DFT results

Within MS1, orthorhombic Fe3CoN4 (space group Fmm2) is found to have a density of states N(E) averaged over approximately E_F ± 0.4 eV of 0.394 states/eV per atom.

monoclinic Zn4HgSeTe4 (space group Cm) was studied in hybrid DFT (HSE06), where its theoretical energy gap equals 1.3 eV.

Within r2SCAN+D3(BJ), triclinic C7H5Br2NO2 (space group P-1) (+1.5% axial strain in the [001] direction) is found to have an a-axis lattice constant of 4.241 Å, a b of 8.676 Å, a c of 11.87 Å, a density of 2.385 g cm⁻³, a mean NN distance of 1.238 Å and a minimum first-shell distance around Br of 1.891 Å. Experimentally, C7H5Br2NO2 (P-1) has a = 4.259, b = 8.674, c = 12.083 Å (single crystal, 293 K, single-crystal X-ray diffraction, on the paper's own axes).

Within DFT (PBEsol), La3NdTe4Cl4 (space group Fmm2) is found to have a max. atomic spin moment m_s of 3.020 μ_B.

monoclinic CdLi2GeSe3Te (space group Cm) was studied in MACE-MPA-0 (machine-learned potential), where its B_0 equals 27 GPa.

rhombohedral SnNi6Ca2C (space group R-3m) (+2.4% (0001) biaxial strain) was studied in DFT (r2SCAN), where its perpendicular strain ε_⊥ along the (0001) normal equals -2.400 %.

monoclinic Ni2Pt3Ti5Ge5 (space group C2) (under 15 GPa pressure) was studied in evGW@r2SCAN, where its theoretical energy gap equals 1.1 eV.

tetragonal ZnCu2Sc (space group P4/mmm) was studied in DFT (PBEsol) (remark: without LO-TO splitting), where its highest optical phonon frequency at Γ equals 228 cm⁻¹.

cubic Ti2MgO4 (-1.2% (111) biaxial strain) was studied in PBEsol+DMFT, where its max. long-lived d moment (PM state) equals 0.620 μ_B, its largest instantaneous d-shell moment m_inst equals 1.435 μ_B and its quasiparticle mass renormalisation equals 1.751.

orthorhombic copper(I) dicyanamide (space group Cmcm) was studied in HSE06+D3, where its a-axis lattice constant equals 3.610 Å, its b equals 6.276 Å, its c equals 15.65 Å, its density equals 2.427 g cm⁻³, its mean NN distance equals 1.290 Å and its minimum first-shell distance around Cu equals 1.809 Å. When it is measured, a = 3.563, b = 6.111, c = 15.259 Å (293 K, powder X-ray diffraction, on the paper's own axes).

Within DFT (PBEsol), hexagonal AlFe3Ge2 (space group P6/mmm) ((0001)-layered antiferromagnetic order) is found to have a net spin moment of 0.0 μB/atom.

Within DFT (r2SCAN), nickeline (NiAs) (space group P63/mmc) (+3% biaxial strain in the (10-10) plane) is found to have a lowest Γ-point phonon frequency excluding acoustic modes (imaginary reported as negative) of 105.0 cm⁻¹.